Computed values

| crystal | space group | case | functional | remark | calculated smallest direct gap [eV] | experiment |
|---|---|---|---|---|---|---|
| Ga₂AlAs₃ | Imm2, orthorhombic | under uniaxial strain of +1.6% in the [010] direction | HSE06@PBE | - | 1.252 | - |
| Zn₄S₃O | Cm, monoclinic | +2.4% (010) biaxial strain | GW (G0W0 from PBE) | - | 1.505 | - |
| rutile HfO₂ | - | +1.6% (001) biaxial strain | HSE06@PBE | - | 5.720 | unstrained HfO2 (phase not stated): smallest direct gap 5.9 eV |
| ZrTiO4 | Pmn21 | - | HSEsol | - | 3.630 | ZrTiO4 (alloy, Pbcn): band gap 3.65 eV (diffuse reflectance at room temperature) |
| NaIO₂Cl₂ | Cmcm, orthorhombic | - | LAK | - | 3.468 | - |
| In₃GaP₄ | P-43m, cubic | - | PBE | - | 0.620 | In0.75Ga0.25P (P63mc): band gap 1.6 eV (nanostructure, 10 K, photoluminescence assigned to band-to-band emission) |
| wurtzite GaP | P63mc | - | HSE06 | - | 2.112 | GaP (P63mc): band gap 2.19 eV (nanostructure, film, 10 K, photoluminescence excitation) |
| LaSb₃O₈ | Cm, monoclinic | in the LaBi₃O₈ lattice | HSE06@PBE | - | 2.907 | - |
| cubic BaCl₂ | Fm-3m, cubic | - | GW (G0W0 from PBE) | - | 7.845 | - |
| B₂NAs | P-6m2, hexagonal | - | mBJ | doubtful: the gap is so narrow that the bands may be crossed or inverted | 0.219 | - |
| Al₃GaP₂As₂ | Fmm2, orthorhombic | - | GW (G0W0 from PBEsol) | - | 2.063 | - |
| GaLuO₃ | R3, rhombohedral | in the GaScO₃ lattice | PBEsol | doubtful | 3.588 | - |
| trigonal Te | P3121 | - | HSE06 | - | 0.601 | band gap 0.33 eV (0 K) |
| ScInYGaN4 | P2/m | - | WC | - | 0.232 | - |
| Na₃ZnCl₅ | I4/mcm, tetragonal | - | HSE06@PBE | - | 5.153 | - |
| InGaPAs | Pm, monoclinic | -1.2% (100) biaxial strain | HSE06@PBE | - | 1.219 | - |
| MgZn2Te3 | Imm2 | +3% biaxial strain in the (001) plane | PBE | - | 1.220 | - |
| Cd₅ZnS₅Se | P3m1, trigonal | P = 0.5 GPa | PBE | - | 0.732 | - |
| Ga₃AlAs₄ | P3m1, trigonal | +0.5% (0001) biaxial strain | PBEsol | - | 0.579 | Ga0.75Al0.25As (alloy, F-43m): band gap 1.81 eV (film, 300 K, direct, reflectivity) |
| BVO₄ | I-4, tetragonal | P = 4 GPa | r2SCAN | - | 3.432 | - |
| tetragonal PbTiO₃ | - | -1.5% (100) biaxial strain | GW (G0W0 from PBE) | - | 3.805 | - |
| Cu₂CdTiS₄ | I-42m, tetragonal | -2.25% (110) biaxial strain | HSEsol | - | 1.824 | - |
| ScInN₂ | Cm, monoclinic | [100] axis strained by -3.6%, remaining dimensions unchanged | RPBE | - | 1.055 | - |
| w-BN | P6₃mc, hexagonal | under uniaxial strain of -1% in the [0001] direction | PBE0@PBE | - | 10.69 | BN (hexagonal (layered), P63/mmc): smallest direct gap 6.42 eV (film, 300 K, photocurrent excitation spectroscopy) |